DFT results

Within LDA, TaRe₃S₄Te₄ (R3m, No. 160) is found to have a mean atomic volume of 21.0 Å³/atom. In the lab, HfCo2 (Fd-3m) at ambient pressure shows a volume of 13.68 Å³/atom (diffraction). HfCo2 (Fd-3m) (at 6 GPa) was studied in LDA, where its mean atomic volume equals 12.2 Å³/atom. FePtCoNi (Pmmm, No. 47) was studied in SevenNet-0 (machine-learned potential), where its mean atomic volume equals 12.4 Å³/atom. Measurements on unstrained HfSiO4 (I41/amd) find a volume of 10.73 Å³/atom (diffraction). Within PBE, HfSiO₄ (I4₁/amd, No. 141) (under uniaxial strain of +3.6% in the [100] direction) is found to have a mean atomic volume of 11.3 Å³/atom.